Compound	Symmetry	System	Theory	Remark	Result	observed
Cd3Ga3Si2SbO14	P321	-	GW (G0W0 from r2SCAN)	-	onset of strong absorption (10 per μm) 5.482 eV; reflectance at 589 nm 7.851 %; refractive index at 589 nm 1.778; extinction coefficient at 589 nm 0.000; refractive index at 193 nm 2.011; extinction coefficient at 193 nm 0.289	-
C8H9NOSe	P-1	external pressure of 1.5 GPa	rVV10	-	lattice constant a 5.552 Å; lattice constant b 8.084 Å; lattice constant c 9.191 Å; density 1.930 g/cm³; mean distance to the nearest neighbour 1.163 Å; mean distance from the Se site to its first shell of neighbours 1.856 Å	-
RbNa2Ag3P2	R-3m	-	DFT (r2SCAN)	-	elastic constant C33 58.98 GPa; elastic constant C44 21.28 GPa; Poisson's ratio (Hill average) 0.296; longitudinal speed of sound in a polycrystal 3.522 km/s; transverse speed of sound in a polycrystal 1.895 km/s; elastic Debye temperature 218.9 K	-
Fe7Ni	Cmmm	under biaxial strain of +3.6% in the (001) plane	DFT-PBEsol	-	longest distance from Ni to its first shell of neighbours 2.500 Å; strain normal to the (001) plane -2.822 %	-
SnZrO3	P4mm	-	DFT-PBEsol	-	volume 14.1 Å³/atom	-
Zr4Co7Ge6	Im-3m	-	DFT-PBEsol	-	lattice constant a 7.776 Å; density 8.570 g/cm³; mean distance to the nearest neighbour 2.488 Å	-
HfZrI4Cl2	C2	under biaxial strain of +1% in the (001) plane	DFT (LDA)	-	volume 32.8 Å³/atom	-
In3AlP3As	Cm	under biaxial strain of +1.2% in the (010) plane	DFT (r2SCAN)	-	lattice constant a 8.373 Å; lattice constant b 8.196 Å; lattice constant c 7.228 Å; density 4.420 g/cm³; mean distance to the nearest neighbour 2.469 Å; shortest distance from Al to its first shell of neighbours 2.392 Å	-
Ag3In5	Cm	-	HISS	-	volume 22.4 Å³/atom	-
Fe2PtPd4Ni5	Pm	under biaxial strain of +1.5% in the (001) plane	DFT-PBEsol	-	density of states within about 0.4 eV of the Fermi level 1.068 states/eV per atom; spin polarisation near the Fermi level -49.84 %; largest spin moment on one atom 3.053 μB; energy relative to the unstrained cell 5.577 meV/atom; mean in-plane stress, positive in tension 4.741 GPa	-
GaAl3SbAs3	P3m1	under biaxial strain of +1.2% in the (0001) plane	SCAN0	-	calculated smallest direct gap 1.386 eV	-
HfZr2NbTe8	C2/m	-	r2SCAN+rVV10	-	lattice constant a 27.96 Å; lattice constant b 3.902 Å; lattice constant c 6.763 Å; density 6.840 g/cm³; mean distance to the nearest neighbour 2.867 Å; β of the conventional cell 104.0 °	-
Mg2CdZnS4	Cm	Cm configuration	DFT (r2SCAN)	-	volume 22.4 Å³/atom	-
Zr2N2O	I4/mmm	-	evGW0@r2SCAN	-	calculated smallest direct gap 3.203 eV	-
Ca3BeN2O	P4/mmm	-	DFT-PBEsol	-	lowest optical phonon at the zone centre (negative if imaginary) 126.0 cm⁻¹	-
Ge6PbSe8	R-3	-	rev-vdW-DF2	-	volume 25.9 Å³/atom	-
Fe4CoIn5	P4/mmm	-	PBEsol+DMFT	-	calculated band gap 0.00 eV	-
SiO2	I4_1/amd	optimized from the anatase prototype	DFT (r2SCAN)	-	calculated smallest direct gap 7.980 eV	SiO2 (P42/mnm): optical gap 8.75 eV (single crystal, 290 K, optical absorption threshold)
K2Au2TiSe4	C222	-	rSCAN	-	volume 27.1 Å³/atom	-
cubic Laves phase UAl2	-	under uniaxial strain of +0.8% in the [001] direction	DFT-PBEsol	without LO-TO splitting	highest zone-center phonon 446 cm-1	-
SeBr3	Cm	-	HSE06+D3	-	mean distance from the Se site to its 5 nearest neighbours 2.533 Å	-
Sc3Co2Al4	P-6	AFM, alternating (0001) planes	DFT (r2SCAN)	-	calculated band gap 0.00 eV	-
CaHfN2	I41/amd	-	PET-OMAD-S (machine-learned potential)	-	lowest optical phonon at the zone centre (negative if imaginary) -169.5 cm⁻¹	-
ScAl3N4	Amm2	Amm2 configuration	M06-HF	-	calculated band gap 9.59 eV	-
Sr3WO6	C2/m	-	hybrid DFT (HSE06)	-	formation energy -2.78 eV/atom	-
PbTeWO6	P3	-	hybrid DFT (HSE06)	-	volume 15.7 Å³/atom	-
MnIr3O8	R-3m	+2% uniaxial strain along [11-20]	rev-vdW-DF2+SOC	-	magnetic moment 0.20 μB/atom	-
Ba2IrO4	I4/mmm	-	MS-B86bl	-	calculated band gap 0.00 eV	Ba2IrO4 (I4/mmm): band gap 0.11 eV (film, 295 K, optical absorption edge)
Rb2SbSeCl5	I4mm	-	DFT-PBEsol	-	formation energy -1.19 eV/atom	-
HfZr4Zn	P4/mmm	(100) plane strained biaxially by +1.5%, remaining dimensions unchanged	DFT (r2SCAN)	-	density of states within about 0.2 eV of the Fermi level 1.265 states/eV per atom; energy relative to the unstrained cell 6.315 meV/atom; mean in-plane stress, positive in tension 3.158 GPa	-
Ta3Nb3W4Mo4	Amm2	Amm2 order with 33% unlike pairs	hybrid DFT (HSE06)	-	density of states within about 0.4 eV of the Fermi level 0.533 states/eV per atom	-
MoNi2Zn	P4/mmm	-	AM05	-	density of states within about 0.2 eV of the Fermi level 0.689 states/eV per atom; mean Fermi velocity 3.704 10⁵ m/s	-